First-principles data

Calculations on Cs2 Ge3 Te8 Zn1 (space group #19) with vdW-DF2 yield a theoretical min. direct gap of 0.30 eV. Experimentally, it has a band gap of 1.07 eV (orthorhombic).
Calculations on La2MgTiO6 (space group P21/c) with r²SCAN0 yield a theoretical min. direct gap of 6.12 eV.
Calculations on orthorhombic Ba2SiO4 (space group Pnma) with r²SCANh yield a theoretical min. direct gap of 6.25 eV.
Calculations on rock salt LiBr (space group #225) (at the r2SCAN geometry) with DD-RSH-CAM with spin-orbit coupling yield a theoretical min. direct gap of 7.61 eV. When LiBr (Fm-3m) is measured, the band gap is 7.6 eV (rock salt, mostly low-temperature values).
Calculations on Ba2 O15 P5 Rb1 (space group #7) with vdW-DF3-opt2 yield a theoretical min. direct gap of 5.20 eV.
With HSE06, we obtain for Cd1 Cs1 Te3 Tm1 (space group #63) (structure relaxed with r2SCAN+rVV10) (remark: 4f levels left out) a theoretical min. direct gap of 2.27 eV. Experimentally, it has a band gap of 2.01 eV (orthorhombic).
With HSE06, we obtain for KPb2Cl5 (space group P21/c) (on the r2SCAN+rVV10 structure) (remark: it relaxed far from the starting structure) a theoretical min. direct gap of 4.73 eV. Experimentally, it has a band gap of 4.79 eV (monoclinic).
With HSE06 with spin-orbit coupling, we obtain for rock-salt YbSe (space group Fm-3m) (on the r2SCAN+rVV10 structure) a theoretical min. direct gap of 0.51 eV.
Calculations on spinel CdCr2O4 (space group #227) with r²SCAN+U yield a theoretical min. direct gap of 2.61 eV.
With AM05, we obtain for Ca1 O11 Ta4 (space group #182) a theoretical min. direct gap of 3.68 eV. In experiments on it, the band gap is 4.4 eV (powder).
With PBE, we obtain for ferroelectric NaNO2 a theoretical min. direct gap of 2.67 eV. Experiment gives NaNO2 (Imm2) an optical gap of 3.14 eV (293.15 K, optical absorption edge).
Calculations on Ge1 P4 Rb4 Se12 (space group #29) with r²SCANh yield a theoretical min. direct gap of 2.43 eV.
With r²SCAN0, we obtain for chalcopyrite ZnGeP2 (space group #122) (at the r2SCAN geometry) a theoretical min. direct gap of 2.82 eV. When ZnGeP2 (I-42d) is measured, the smallest direct gap is 2.39 eV (300 K, reflectance spectra).
Calculations on Gd2 O3 (space group #206) with r²SCANh yield a theoretical min. direct gap of 4.90 eV. As measured, Gd2 O3 (C2/m) has an optical gap of 5.1 eV (roughly, at an unstated temperature, by electron energy-loss spectroscopy, on a thinned polycrystal).
Calculations on Bi1 Cd1 Cl1 O2 (space group #11) with HSEsol yield a theoretical min. direct gap of 4.28 eV.
Calculations on F6 Gd1 K3 (space group #14) with r²SCAN0 yield a theoretical min. direct gap of 9.54 eV.
Calculations on gamma-CuI (space group #216) with r²SCAN0 yield a theoretical min. direct gap of 3.63 eV. In the lab, CuI (F-43m) shows a band gap of 3.12 eV (zincblende, 4 K, exciton absorption series).
With G0W0@PBE, we obtain for defect chalcopyrite ZnGa2S4 (at the r2SCAN geometry) a theoretical min. direct gap of 3.70 eV.
Calculations on K2 O4 S1 (space group #62) with HSE06+D3 yield a theoretical min. direct gap of 7.56 eV.
With DD-RSH-CAM, we obtain for rutile MgF2 (space group P42/mnm) (on the r2SCAN structure) a theoretical min. direct gap of 14.24 eV. As measured, MgF2 (P42/mnm) has an optical gap of 11.8 eV (single crystal).
Calculations on NaCeP2Se6 (space group P21/c) (on the r2SCAN+rVV10 structure) with LC-ωPBE yield a theoretical min. direct gap of 7.77 eV.
With vdW-DF2, we obtain for alpha-WCl6 a theoretical min. direct gap of 1.61 eV.
With G0W0@r²SCAN, we obtain for LiInS2 (space group Pna21) (on the r2SCAN structure) a theoretical min. direct gap of 3.90 eV. In the lab, it shows a band gap of 3.56 eV (295 K, optical transmittance).
Calculations on Li2In2GeSe6 (space group Cc) (on the r2SCAN+rVV10 structure) with G0W0@r²SCAN, plus r²SCAN's shift by spin-orbit coupling yield a theoretical min. direct gap of 2.66 eV. When it is measured, the band gap is 2.3 eV.